Calculated properties

Task: estimate the r²SCAN result for the (112̄0) surface of TlSbTeO₆ (#149) (10.6 Å slab).
Answer: E_vac − E_VBM 7.48 eV

Q: What does r²SCAN give for the Li-Sc compound Li₅Sc₃ (#65)?
A: The B0 is 28 GPa.

Q: What does SevenNet-l3i5+D3(BJ) (machine-learned potential) give for F substituting for O in Ca4IrO6 (R-3c) (1 in 24)?
A: The ΔE_sub is -1.12 eV.

Measurements on B3Si (Imma) find a band gap of 2.0 eV (diffuse reflectance).
Task: estimate the DD-RSH-CAM result for B3Si (C2/m).
Answer: calculated widest gap in the density of states around EF 2.146 eV and calculated gap between the highest occupied and lowest unoccupied levels 2.146 eV

Q: What does OFR2 give for a Pt atom occupying an Au lattice site in La-Au-In compound La₂AuIn₈ (#123) (1 out of 4)?
A: The density of states within about 0.4 eV of the Fermi energy is 0.450 states/eV per atom.

Task: estimate the HSE06 result for a neutral Au vacancy (site 1 of 3) in PtAu3 (Pmm2) (32-atom cell).
Answer: density of states within about 0.4 eV of the Fermi energy 0.317 states/eV per atom

Q: What does GGA-PBEsol give for the (100) surface of potassium manganese antimonide (KMnSb) (#129) (9.1 Å slab) (remark: not the ground state)?
A: The calculated Eg is 0.00 eV.

Q: What does GGA-PBEsol give for the (11-20) surface of Pd2NiAu (R-3m) (4.1 Å film)?
A: The work function φ is 4.93 eV.

Q: What does HSE06 give for Ge₈S₃Te₅ (#6)?
A: The calculated widest gap in the density of states around EF is 0.250 eV and the calculated gap between the highest occupied and lowest unoccupied levels is 0.250 eV.

Task: estimate the SCAN+rVV10 result for a free-standing 2D crystal of SnHf₂SSe₅ (#8) (layer count 2).
Answer: electron affinity 5.67 eV

Q: What does TASK give for a W atom occupying a Zr lattice site in MAX-phase InZr₂N (25% W doping)?
A: The density of states within about 0.4 eV of the Fermi energy is 0.429 states/eV per atom.

Task: estimate the HSE06 result for a Sn atom occupying a Ge lattice site in CdAg₂GeS₄ (#31) (1 out of 4).
Answer: ΔE_sub -0.01 eV